| crystal | space group | system | method | remark | calculated Eg [eV] | experiment |
|---|---|---|---|---|---|---|
| double perovskite Cs2AgInBr6 | Fm-3m | - | PW91 | doubtful: so small a gap may close between the k-points | 0.04 | optical gap 2.36 eV (powder, diffuse reflectance) |
| Ag2H8SiZn | P3m1, no. 156 | - | HSE06 | - | 0.00 | - |
| Al3AsP2 | P3m1, no. 156 | -1% uniaxial deformation along [0001] | PBE+D3(BJ) | - | 1.39 | - |
| Br3P | P63, no. 173 | - | HSE06@PBE | - | 3.94 | - |
| MoSe4W | P-3m1, no. 164 | under 3 GPa | rev-vdW-DF2 | - | 0.66 | Mo0.5W0.5Se2 (monolayer, P63/mmc): optical gap 1.65 eV (monolayer, 12 K, photoluminescence) |
| ferroelectric LiNbO3 | R3c | -1.5% uniaxial strain along [11-20], other dimensions held | LDA | - | 3.39 | unstrained LiNbO3 (R3c): band gap 4.09 eV (UV absorption edge) |
| InScN2 | P3m1 | - | r2SCAN | - | 1.79 | - |
| corundum-type Ga2O3 | - | biaxially strained by +2.4% in the (0001) plane | vdW-DF | - | 2.50 | unstrained Ga2O3 (α, corundum, R-3c): band gap 5.1 eV |
| Al3As2P | P3m1, no. 156 | biaxially strained by +1% in the (11-20) plane | PBE | - | 1.33 | - |
| AlGa4Sb5 | I-4, no. 82 | - | HSE06@PBE | - | 0.99 | Al0.2Ga0.8Sb (alloy, F-43m): band gap 0.94 eV (300 K, cast ingot, p-type 8.6e17 to 2.8e18 cm-3, optical) |
| AlBiGaP | Pmm2, no. 25 | lattice parameters set to GaAlPSb values | HSE06 | - | 0.50 | - |
| CrVO4-type O4PV | - | ferromagnetic order | LDA | - | 0.00 | - |
| Al2CoIr | I4/mmm, no. 139 | - | revPBE | - | 0.00 | - |
| WSe2 | - | sheet, on the lattice of WS2 | PBE | - | 1.44 | - |
| beta-LaSc3B4O12 | R32 | - | HSE06 | - | 6.52 | - |
| MgO4Sn3 | Cm, no. 8 | ε = +2.4% along [001], all other strain components zero | PBE+D3 | - | 1.17 | - |